Simulation summary

| compound | space group | functional | result | experiment |
|---|---|---|---|---|
| CaCuO2 | Cmmm, #65 | DFT (r2SCAN) | pressure coefficient of the band gap dE_g/dP -1.0 meV/GPa; calculated derivative of the band gap with respect to ln V 0.12 eV; calculated hydrostatic deformation potential of the lowest direct gap (dE/d ln V) -0.43 eV; d ln M/d ln V 0.38; incompressibility K 120 GPa | CaCuO2 (P4/mmm): bulk modulus 96 GPa |
| Ca2PdSnO6 | P21/c | DFT (r2SCAN) | calculated E_g (direct) 1.35 eV; calculated fundamental gap including spin–orbit effects 1.31 eV | - |
| Ho3GaO6 | Cmc21 | DFT (r2SCAN) | elastic constant C11 283 GPa; elastic constant C12 86.6 GPa; elastic constant C13 98.6 GPa; elastic constant C22 267 GPa; elastic constant C23 96.6 GPa; elastic constant C33 330 GPa | - |
| ZrNb2Ge2 | P4/mbm | DFT (r2SCAN) | interband part of Im ε(ω) at a photon energy of 0.5 eV 54; interband part of Im ε(ω) at a photon energy of 0.75 eV 53; interband part of Im ε(ω) at a photon energy of 1 eV 42; interband part of Im ε(ω) at a photon energy of 1.25 eV 35; interband part of Im ε(ω) at a photon energy of 1.5 eV 27; interband part of Im ε(ω) at a photon energy of 2 eV 23 | - |
| TiCoRhIr | Pmmm, #47 | DFT (r2SCAN) | mean Bader charge on titanium atoms 1.56 e; mean Bader charge on cobalt atoms 0.14 e; mean Bader charge on rhodium atoms -0.67 e; mean Bader charge on iridium atoms -1.03 e | - |
| PdAg3Zn4 | Pmna, #53 | DFT (r2SCAN) | interband part of Im ε(ω) at a photon energy of 0.5 eV 99; interband part of Im ε(ω) at a photon energy of 0.75 eV 67; interband part of Im ε(ω) at a photon energy of 1 eV 39; interband part of Im ε(ω) at a photon energy of 1.25 eV 19; interband part of Im ε(ω) at a photon energy of 1.5 eV 13; interband part of Im ε(ω) at a photon energy of 2 eV 10 | - |
| K3Cu2HP4O14 | P-1, #2 | hybrid DFT (HSE06) | calculated E_g (direct) 4.45 eV | - |
| TlMnInI4 | P21/m | r2SCAN+U+rVV10 | absolute local spin moment on Mn including SOC 4.49 μB | - |